At the DFT (r2SCAN) level, TiVW2 [F-43m, #216] shows a volume per atom of 15.3 A^3/atom.

At the SG4 level, La3Zn2Sn [P4/mmm, #123] shows a volume per atom of 26.5 A^3/atom.

According to DFT-LDA, Ni2AgCuIn2 [P3m1, #156] (-2% biaxial strain in the (11-20) plane) has a volume per atom of 14.2 A^3/atom.

At the DFT (r2SCAN) level, Pt5Pd3 [R-3m, #166] shows a volume per atom of 15.1 A^3/atom.

At the DFT (PBEsol) level, LaNi4Zn [Cmmm, #65] shows a volume per atom of 14.2 A^3/atom.

According to DFT (PBEsol), Ba2SnPb3O6 [P1, #1] has a volume per atom of 20.9 A^3/atom.

At the PBE0 level, famatinite In0.25Ga0.75As shows a volume per atom of 24.2 A^3/atom.

At the DFT-LDA level, Y2Se2Te [P-3m1, #164] shows a volume per atom of 27.2 A^3/atom.

According to r2SCAN+D3(BJ), Li2LaAlO4 [I-42m, #121] (+1.6% biaxial strain in the (110) plane) has a volume per atom of 11.3 A^3/atom.

According to vdW-DF3-opt2, Pd2CuZn6 [P-62m, #189] has a volume per atom of 13.9 A^3/atom.

According to r2SCAN+rVV10, ordered Mg0.4Cd0.6Se0.2Te0.8 [R3m, #160] (+1.6% biaxial strain in the (10-10) plane) has a volume per atom of 33.2 A^3/atom.

At the r2SCAN+D3(BJ) level, MgCuO2 [Cmme, #67] (+1.5% uniaxial strain along [010]) shows a volume per atom of 9.2 A^3/atom.

At the DFT (r2SCAN) level, PtAg3 [Pm-3m, #221] (+1% biaxial strain in the (111) plane) shows a volume per atom of 16.8 A^3/atom.

According to r2SCANh, PbS2 [I4/mcm, #140] (+3.6% uniaxial strain along [100]) has a volume per atom of 23.9 A^3/atom.

At the DFT (r2SCAN) level, RbTaF6 [Fm-3m, #225] shows a volume per atom of 26.3 A^3/atom.

According to SevenNet-l3i5+D3(BJ) (machine-learned potential), YNbO4 [Cmmm, #65] has a volume per atom of 13.6 A^3/atom. As measured, YNbO4 (C2/c) has a volume of 12.22 Å³/atom (diffraction).